Simulation summary

| Formula | Space group | Case | Functional | Remark | Result | experiment |
|---|---|---|---|---|---|---|
| ScAg₃Cl₆ | R-3, rhombohedral | - | PBEsol | - | polycrystalline shear modulus in the Voigt-Reuss-Hill approximation 9.82 GPa; isotropic Young's modulus in the Voigt–Reuss–Hill (VRH) scheme 27.36 GPa; single-crystal elastic constant C11 58.59 GPa; single-crystal elastic constant C12 38.15 GPa; single-crystal elastic constant C13 34.73 GPa; single-crystal elastic constant C33 53.64 GPa | - |
| NbRu2Ni | P4/mmm | - | MACE-MPA-0 (machine-learned potential) | - | formation energy per atom -0.2 eV atom⁻¹ | - |
| WAl5 | R32 | - | PBEsol | - | wavenumber of the lowest-lying optical phonon at the Brillouin zone centre (negative if imaginary) 153.8 1/cm | - |
| rhombohedral Sb2Te3 | R-3m | +1.6% uniaxial strain along [1-100], other dimensions held | LDA | without LO-TO splitting | highest optical phonon frequency at Γ 164 1/cm | unstrained Sb2Te3 (rhombohedral, R-3m): highest zone-centre phonon 165 cm⁻¹ (Raman spectroscopy) |
| PtCoY₂C | P4/mmm, tetragonal | - | PBEsol | without LO-TO splitting | highest optical phonon frequency at Γ 873 1/cm | - |
| TaBa₃N₃ | Cmcm, orthorhombic | - | LDA | doubtful: it includes the strain energy of another functional's geometry | formation energy per atom -1.0 eV atom⁻¹ | - |
| ZrYBa₂O₆ | C2/m, monoclinic | -2.4% biaxial strain in the (001) plane | PBEsol | without LO-TO splitting | highest optical phonon frequency at Γ 727 1/cm | - |
| Pt₃Hf₂Sc | P4/mmm, tetragonal | - | PBEsol | - | B0 157 GPa | - |
| EuAgMgCa | F-43m, cubic | - | PBEsol | not the ground state | D_calc 4.953 g/cc; average nearest-neighbor distance 3.280 angstrom; lattice parameter along the a axis 7.576 angstrom; average nearest-neighbor distance at the 8-coordinate Eu site 3.280 angstrom | - |
| BiLaNa₂Se₄ | P2/m, monoclinic | - | PBEsol | - | B0 36 GPa | - |
| CuAgCdGeS2Te2 | P1 | - | r²SCAN+D3(BJ) | doubtful: it includes the strain energy of another functional's geometry | energy of mixing ΔE_mix (reference states: Cu₂CdGeS₂Te₂ and Ag₂CdGeS₂Te₂, both in space group C2) 0.408 meV atom⁻¹ | - |
| strontium stannate (SrSnO₃) | C2/m, monoclinic | - | PBEsol | - | formation energy per atom -2.2 eV atom⁻¹ | - |
| BeCdSSe | P3m1, trigonal | - | HISS | - | calculated energy gap 2.3 eV | - |
| Sc₂Sr₃O₅Se | P4/mmm, tetragonal | on the lattice of Sr3Sc2O5Te | HSE06 | - | calculated energy gap 3.8 eV | - |
| InPO4 | Cmmm | - | LDA | - | calculated energy gap 1.2 eV | InPO4 (orthorhombic, Cmcm): band gap 4.5 eV |
| zinc-blende titanium nitride | - | - | PET-OMAD-S (machine-learned potential) | - | formation energy per atom -1.6 eV atom⁻¹ | TiN (NaCl type, Fm-3m): formation enthalpy -336 kJ/mol (298 K) |
| InNaCs₂Br₄ | P2/m, monoclinic | on the lattice of Cs2NaInI4 | PBEsol | without LO-TO splitting | highest optical phonon frequency at Γ 92 1/cm | - |
| In₄NP₂As | Cm, monoclinic | - | MACE-MPA-0 (machine-learned potential) | - | wavenumber of the lowest-lying optical phonon at the Brillouin zone centre (negative if imaginary) 52.90 1/cm | - |
| lithium hexafluorotitanate (Li₂TiF₆) | P-31m, trigonal | - | PET-MAD-S 1.6+D3(BJ) (machine-learned potential) | without LO-TO splitting | highest optical phonon frequency at Γ 596 1/cm | - |
| Ga₃Tl₂P₃S₃ | Pm, monoclinic | - | r²SCAN | - | formation energy per atom -0.4 eV atom⁻¹ | - |
| Ag₃In | Pmmm, orthorhombic | - | r²SCAN | - | DOS within ~0.2 eV of EF 0.282 states/eV per atom; Fermi velocity averaged over the Fermi surface 11.80 10⁵ m/s; Drude ħω_p (rms average over x, y and z) 8.299 eV; ρ × λ (directional average) 9.554 10⁻¹⁶ Ω m² | - |
| nitrogen (N) | Immm, orthorhombic | at 1.5 GPa | PBE0 | - | calculated energy gap 9.6 eV | N2 (Pa-3): optical gap 8.5 eV (film, 6 K, VUV absorption) |
| Pd3PtGe4 | Pm | - | PBEsol | - | wavenumber of the lowest-lying optical phonon at the Brillouin zone centre (negative if imaginary) 80.27 1/cm | - |
| Na2BiIO6 | Fm-3m | - | PBEsol | - | effective mass of electrons 0.28 m_0 | - |
| potassium azide (KN₃) | P4/mmm, tetragonal | - | RPA@r²SCAN | - | formation energy per atom 0.0 eV atom⁻¹ | KN3 (I4/mcm): formation enthalpy -0.33 kcal/mol |
| CsSbTe₂ | R3m, rhombohedral | - | PBEsol | without LO-TO splitting | highest optical phonon frequency at Γ 151 1/cm | - |
| NbHfN | Cmmm, orthorhombic | - | PBEsol | - | atomic volume 14 Å³ per atom | - |
| AuNiPt₈ | P4/m, tetragonal | - | r²SCAN | - | atomic volume 15 Å³ per atom | - |
| Co₂LuBGe | I4mm, tetragonal | - | MS2 | doubtful: it includes the strain energy of another functional's geometry | formation energy per atom -0.5 eV atom⁻¹ | - |
| SrCsH₂F | P4/mmm, tetragonal | +2% biaxial strain in the (001) plane | MN15 | - | calculated energy gap 5.1 eV | - |
| Al₂Co₅La | I4/mmm, tetragonal | - | SCAN | doubtful: it includes the strain energy of another functional's geometry | formation energy per atom -0.1 eV atom⁻¹ | - |
| Al₃Ir₂ | I4/mmm, tetragonal | - | PBEsol | - | atomic volume 14 Å³ per atom | - |